{"formula": "InAs", "case": "ε_[111] = +2%, uniaxial", "xc": "DFT (PBEsol)", "volume per atom [Å³/atom]": 28.5, "expt.": "unstrained InAs (F-43m): volume 27.79 Å³/atom (diffraction)"}